Simulation summary

Q: What does DFT-HSE06 give for ordered Mg0.5Zn0.5InF3 in Fm-3m?
A: The calculated density is 5.122 g/cm^3, the nearest-neighbor distance averaged over all atoms is 2.221 Å, the cell length a is 8.252 Å and the mean In–neighbor distance (12 nearest neighbors) is 2.918 Å.

Q: What does DFT-HSE06 give for O5SbTa in P4/nmm?
A: The calculated density is 6.490 g/cm^3, the nearest-neighbor distance averaged over all atoms is 1.854 Å, the cell length a is 7.063 Å, the unit cell dimension c is 3.925 Å and the avg. NN distance at the Sb site (4 neighbors) is 1.854 Å.

Task: estimate the DFT-PBEsol result for NaSe in Cmce.
Answer: calculated density 3.630 g/cm^3, nearest-neighbor distance averaged over all atoms 2.728 Å, cell length a 8.161 Å, unit-cell edge length b 8.607 Å, unit cell dimension c 5.312 Å and mean first-shell distance at the Se site 2.496 Å
In the lab, NaSe (Li2O2 type, P63/mmc) shows a density of 3.35 g/cm³.

Q: What does DFT-r2SCAN give for GeHfO4 in Pmn2_1?
A: The calculated density is 7.988 g/cm^3, the nearest-neighbor distance averaged over all atoms is 1.936 Å, the cell length a is 3.072 Å, the unit-cell edge length b is 9.275 Å, the unit cell dimension c is 4.598 Å and the avg. NN distance at the Hf site (6 neighbors) is 2.066 Å.

Q: What does DFT-r2SCAN give for AsLi3O4 in I-42m?
A: The calculated density is 3.203 g/cm^3, the nearest-neighbor distance averaged over all atoms is 1.795 Å, the cell length a is 4.408 Å, the unit cell dimension c is 8.523 Å and the avg. NN distance at the As site (4 neighbors) is 1.696 Å.
Measurements on AsLi3O4 (orthorhombic, Pnma) find a density of 3.07 g/cm³.

Task: estimate the DFT-r2SCAN result for CdS2Sc in R-3m.
Answer: calculated density 4.559 g/cm^3, nearest-neighbor distance averaged over all atoms 2.673 Å, cell length a 3.694 Å, unit cell dimension c 20.48 Å and avg. NN distance at the Cd site (6 neighbors) 2.862 Å

Q: What does DFT-HSE06 give for AgZnSO4F in C2/c?
A: The calculated density is 4.805 g/cm^3, the nearest-neighbor distance averaged over all atoms is 1.700 Å, the cell length a is 6.835 Å, the unit-cell edge length b is 8.840 Å, the unit cell dimension c is 7.254 Å and the interaxial angle β in the conventional cell is 114.6 °.

Task: estimate the DFT-r2SCAN result for WRu in P-1.
Answer: calculated density 16.07 g/cm^3, nearest-neighbor distance averaged over all atoms 2.649 Å, cell length a 2.757 Å, unit-cell edge length b 4.770 Å, unit cell dimension c 5.247 Å and avg. NN distance at the Ru site (12 neighbors) 2.743 Å

Task: estimate the r2SCAN+D3(BJ) result for Bi2Se2Te in Immm.
Answer: calculated density 6.977 g/cm^3, nearest-neighbor distance averaged over all atoms 2.960 Å, cell length a 4.265 Å, unit-cell edge length b 5.834 Å, unit cell dimension c 13.46 Å and shortest distance between bismuth and a neighbouring atom 2.926 Å
In experiments on Bi2Se2Te (skippenite, R-3m), the density is 7.94 g/cm³ (calculated from X-ray cell).

Q: What does DFT-r2SCAN give for H2HfTe in R3m?
A: The calculated density is 9.300 g/cm^3, the nearest-neighbor distance averaged over all atoms is 2.241 Å, the cell length a is 3.575 Å, the unit cell dimension c is 14.91 Å and the avg. NN distance at the Te site (14 neighbors) is 3.065 Å.

Q: What does DFT-r2SCAN give for CsGaH6LiRb in P3m1?
A: The calculated density is 3.253 g/cm^3, the nearest-neighbor distance averaged over all atoms is 2.043 Å, the cell length a is 6.034 Å, the unit cell dimension c is 4.874 Å and the avg. NN distance at the Ga site (6 neighbors) is 1.774 Å.

Task: estimate the DFT-r2SCAN result for PtRuAl2 in Fm-3m.
Answer: calculated density 10.73 g/cm^3, nearest-neighbor distance averaged over all atoms 2.601 Å, cell length a 6.007 Å and avg. NN distance at the Ru site (8 neighbors) 2.601 Å

Q: What does DFT-r2SCAN give for Cu2PbSe2Te in Imm2?
A: The calculated density is 6.605 g/cm^3, the nearest-neighbor distance averaged over all atoms is 2.481 Å, the cell length a is 4.145 Å, the unit-cell edge length b is 12.72 Å, the unit cell dimension c is 5.909 Å and the avg. NN distance at the Pb site (4 neighbors) is 2.869 Å.

Q: What does DFT-HSE06 give for BaCoO8Si2Sr2 in P-3m1?
A: The calculated density is 4.990 g/cm^3, the nearest-neighbor distance averaged over all atoms is 1.849 Å, the cell length a is 5.511 Å, the unit cell dimension c is 7.030 Å and the avg. NN distance at the Co site (6 neighbors) is 2.104 Å.

Task: estimate the DFT-r2SCAN result for GaO4V in Cmcm.
Answer: calculated density 4.462 g/cm^3, nearest-neighbor distance averaged over all atoms 1.747 Å, cell length a 5.577 Å, unit-cell edge length b 8.193 Å, unit cell dimension c 6.017 Å and avg. NN distance at the Ga site (6 neighbors) 1.984 Å

Q: What does DFT-r2SCAN give for Al5As2Bi3 in R3m?
A: The calculated density is 5.359 g/cm^3, the nearest-neighbor distance averaged over all atoms is 2.588 Å, the cell length a is 4.302 Å, the unit cell dimension c is 52.87 Å and the avg. NN distance at the Bi site (4 neighbors) is 2.698 Å.

Task: estimate the DFT-r2SCAN result for ordered Cs2SiAs1.5P0.5 in Cm.
Answer: calculated density 3.949 g/cm^3, nearest-neighbor distance averaged over all atoms 2.833 Å, cell length a 16.27 Å, unit-cell edge length b 6.385 Å, unit cell dimension c 7.646 Å and interaxial angle β in the conventional cell 116.7 °

Task: estimate the DFT-r2SCAN result for AlMo3TaZr3 in R3.
Answer: calculated density 8.724 g/cm^3, nearest-neighbor distance averaged over all atoms 2.678 Å, cell length a 7.459 Å, unit cell dimension c 9.120 Å and avg. NN distance at the Zr site (14 neighbors) 3.070 Å

Task: estimate the DFT-r2SCAN result for InTeZn5 in P4/mmm.
Answer: calculated density 6.939 g/cm^3, nearest-neighbor distance averaged over all atoms 2.870 Å, cell length a 4.072 Å, unit cell dimension c 8.218 Å and mean first-shell distance at the Zn site 2.877 Å

Task: estimate the r2SCAN+D3(BJ) result for Mo2NbPtSe8 in Pmm2.
Answer: calculated density 7.336 g/cm^3, nearest-neighbor distance averaged over all atoms 2.538 Å, cell length a 3.383 Å, unit-cell edge length b 12.61 Å, unit cell dimension c 5.898 Å and avg. NN distance at the Pt site (6 neighbors) 2.589 Å

Q: What does DFT-r2SCAN give for CuInGa4O8 in F-43m?
A: The calculated density is 6.395 g/cm^3, the nearest-neighbor distance averaged over all atoms is 2.002 Å, the cell length a is 8.471 Å and the mean Ga–neighbor distance (6 nearest neighbors) is 2.001 Å.

Task: estimate the DFT-r2SCAN result for RbKNa2S2 in P4mm.
Answer: calculated density 2.418 g/cm^3, nearest-neighbor distance averaged over all atoms 2.959 Å, mean K–neighbor distance (9 nearest neighbors) 3.455 Å and mean Rb–neighbor distance (9 nearest neighbors) 3.457 Å

Q: What does DFT-r2SCAN give for PtCuIn4 in I422?
A: The calculated density is 10.00 g/cm^3, the nearest-neighbor distance averaged over all atoms is 2.791 Å, the cell length a is 6.668 Å, the unit cell dimension c is 5.362 Å and the avg. NN distance at the Pt site (10 neighbors) is 2.813 Å.

Q: What does DFT-r2SCAN give for Cu2RuW in Ama2?
A: The calculated density is 12.99 g/cm^3, the nearest-neighbor distance averaged over all atoms is 2.535 Å, the cell length a is 4.345 Å, the unit-cell edge length b is 9.160 Å, the unit cell dimension c is 5.292 Å and the avg. NN distance at the Cu site (12 neighbors) is 2.646 Å.

Task: estimate the DFT-r2SCAN result for Ca2Pd3Ga in R-3m.
Answer: calculated density 6.930 g/cm^3, nearest-neighbor distance averaged over all atoms 2.745 Å, cell length a 5.625 Å, unit cell dimension c 12.31 Å and avg. NN distance at the Ga site (6 neighbors) 2.616 Å
Experiment gives it a = 5.633 Å (single crystal, single-crystal X-ray diffraction).

Q: What does DFT-PBEsol give for AgAsCu2Te4 in Pmn2_1?
A: The calculated density is 6.261 g/cm^3, the nearest-neighbor distance averaged over all atoms is 2.558 Å, the cell length a is 8.557 Å, the unit-cell edge length b is 7.259 Å, the unit cell dimension c is 7.005 Å and the avg. NN distance at the Te site (4 neighbors) is 2.609 Å.

Task: estimate the DFT-r2SCAN result for Ba3S2Se in P-3m1.
Answer: calculated density 4.485 g/cm^3, nearest-neighbor distance averaged over all atoms 3.236 Å, cell length a 4.592 Å, unit cell dimension c 11.26 Å and avg. NN distance at the Ba site (6 neighbors) 3.248 Å

Q: What does DFT-r2SCAN give for Ag3Ga2InTe6 in C2?
A: The calculated density is 5.850 g/cm^3, the nearest-neighbor distance averaged over all atoms is 2.700 Å, the cell length a is 14.51 Å, the unit-cell edge length b is 6.228 Å, the unit cell dimension c is 9.044 Å and the interaxial angle β in the conventional cell is 111.0 °.

Q: What does DFT-PBEsol give for K2Li2SSe in P4mm?
A: The calculated density is 2.507 g/cm^3, the nearest-neighbor distance averaged over all atoms is 2.778 Å, the cell length a is 4.366 Å, the unit cell dimension c is 7.059 Å and the avg. NN distance at the K site (9 neighbors) is 3.258 Å.

Q: What does DFT-HSE06 give for CuLaOS in Cmme?
A: The calculated density is 5.661 g/cm^3, the nearest-neighbor distance averaged over all atoms is 2.277 Å, the cell length a is 5.703 Å, the unit-cell edge length b is 5.739 Å, the unit cell dimension c is 8.981 Å and the avg. NN distance at the Cu site (2 neighbors) is 2.188 Å.
In experiments on CuLaOS (P4/nmm), the density is 6.14 g/cm³ (measured density).

Task: estimate the DFT-PBEsol result for Ba3Fe2PbS9 in P-3m1.
Answer: calculated density 4.916 g/cm^3, nearest-neighbor distance averaged over all atoms 2.496 Å, cell length a 6.525 Å, unit cell dimension c 9.340 Å and mean first-shell distance at the S site 2.296 Å

Q: What does DFT-r2SCAN give for ordered ZnS0.25Se0.5Te0.25 in Pmm2?
A: The calculated density is 5.165 g/cm^3, the nearest-neighbor distance averaged over all atoms is 2.448 Å, the cell length a is 4.047 Å, the unit-cell edge length b is 4.048 Å, the unit cell dimension c is 11.36 Å and the avg. NN distance at the Zn site (4 neighbors) is 2.475 Å.